At the PBEsol level, thiospinel CuIr₂S₄ (space group Fd3̄m, no. 227) (remark: doubtful) shows an electronic DOS in a window of about ±0.4 eV centered on the Fermi energy of 0.499 states/eV per atom.
According to PBEsol, orthorhombic ScTaH₂ (scandium tantalum hydride) (space group Pmmm, no. 47) has a minimum optical phonon frequency ω_min at the Γ point (imaginary modes negative) of 142.6 cm-1.
According to PBEsol, trigonal Rb₂BaMgP₂O₈ (space group P3̄m1, no. 164) has a GH of 39.53 GPa, an E_VRH of 101.4 GPa, an elastic tensor component C11 of 157.2 GPa, an elastic tensor component C12 of 72.23 GPa and an elastic tensor component C13 of 23.77 GPa.
At the rev-vdW-DF2 level, tetragonal GeBi₂Te₄ (space group I4̄m2, no. 119) shows a cell volume per atom of 34.6 A^3/atom. Experiment gives GeBi2Te4 (R-3m) a volume of 29.61 Å³/atom (diffraction).
According to PBE, tetragonal TbSmFe₂B₈ (terbium samarium iron boride) (space group I4/mmm, no. 139) has a cell volume per atom of 10.3 A^3/atom.
According to PBEsol, trigonal Pb₂SbCl (space group P3m1, no. 156) has a cell volume per atom of 37.0 A^3/atom.
According to r2SCAN, trigonal Ba₂TiVS₆ (barium titanium vanadium sulfide) (space group P3̄m1, no. 164) (+1% biaxial strain in the (0001) plane) has a largest local magnetic moment (spin contribution) of 0.559 μB.
At the PBEsol level, monoclinic NaLiBi₂Hf₄O₁₂ (space group Pm, no. 6) shows a calculated VBM–CBM gap of 3.44 eV.
At the PBE+D2 level, tetragonal RuCu₂Al₆ intermetallic (space group I4/mmm, no. 139) (+3% biaxial strain in the (001) plane) shows a calculated VBM–CBM gap of 0.00 eV.
At the PET-MAD-S 1.6 (machine-learned potential) level, TiVMoSi6 (space group P2) (remark: without LO-TO splitting) shows a highest optical phonon frequency at Γ of 423 cm-1.
At the PBEsol level, a 2D sheet of TiMoTe₄ (titanium molybdenum telluride) (+2% uniaxial strain along a shortest lattice vector, other dimensions held) shows an electronic DOS in a window of about ±0.2 eV centered on the Fermi energy of 0.727 states/eV per atom, an E_strained − E_unstrained of 2.384 meV per atom and a σ2D (uniaxial, tensile positive) of 1.101 N/m.
At the LAK level, AlIn3N4 (space group P-43m) shows a cell volume per atom of 14.6 A^3/atom.
According to PBEsol, tetragonal CaMnFeP₂ (calcium manganese iron phosphide) (space group I4̄m2, no. 119) (on the lattice of CaMnFeAs2) has a net spin moment of 0.27 μB per atom.
At the vdW-DF-C09 level, Ba2SrTi3O9 (space group Cmmm) (remark: doubtful) shows a harmonic mean of the directional hole effective masses of 1.117 m_0.
At the PET-OMat-S (machine-learned potential) level, hexagonal Ti₄SiPd (space group P6̄m2, no. 187) shows an E_form of -0.46 eV atom⁻¹.
According to PBE, monoclinic SnGe₂Si₃N₈ (space group Pm, no. 6) (+2.4% biaxial strain in the (010) plane) has an a-axis lattice constant of 8.050 Å, a unit cell dimension b of 3.045 Å, a cell parameter along the c axis of 8.188 Å, a density ρ of 4.311 g cm⁻³, a ⟨dNN⟩ of 1.811 Å and a shortest Sn–neighbor distance in the first coordination shell of 1.988 Å.
According to PET-OMAD-S (machine-learned potential), rhombohedral NaBiS₂ (sodium bismuth sulfide) (space group R3̄m, no. 166) (-1.5% biaxial strain in the (0001) plane, other dimensions held) has a minimum optical phonon frequency ω_min at the Γ point (imaginary modes negative) of 99.34 cm-1.
According to PBE+U, LuVB2O6 (space group R-3) has an E_form of -3.15 eV atom⁻¹.
At the revPBE level, hexagonal Ti₄HgPbC₂ (titanium mercury lead carbide) (space group P6̄m2, no. 187) (+1% biaxial strain in the (11-20) plane, other dimensions held) shows an electronic DOS in a window of about ±0.2 eV centered on the Fermi energy of 0.404 states/eV per atom.
At the PBE level, A15 V₃Ir shows a density ρ of 10.48 g cm⁻³, a ⟨dNN⟩ of 2.462 Å, an a-axis lattice constant of 4.782 Å and a ⟨dNN⟩ (V site, 14-fold coordination) of 2.779 Å. Measurements on V3Ir (Pm-3n) find a = 4.785 Å (Cr3Si type).
According to PBEsol, orthorhombic SnS (tin sulfide) (space group Pnma, no. 62) (-0.8% biaxial strain in the (010) plane) has a d_max from Sn to its first coordination shell of 2.679 Å and a lattice strain Δd/d0 of the (010) planes of 0.499 %.
At the PBEsol level, trigonal MgZnO₂ (magnesium zinc oxide) (space group P3m1, no. 156) (-2.25% biaxial strain in the (0001) plane, other dimensions held) shows an E_strained − E_unstrained of 12.90 meV per atom and a ⟨σ∥⟩ (tension positive) of -7.763 GPa.
At the WC level, tetragonal Ba₂TiPbO₆ (barium titanium lead oxide) (space group P4/mmm, no. 123) shows an E_form of -2.56 eV atom⁻¹.
At the LDA level, ZnCdIn4Se8 (space group C2) (-0.5% uniaxial strain along [001]) shows a harmonic mean of the directional hole effective masses of 0.245 m_0.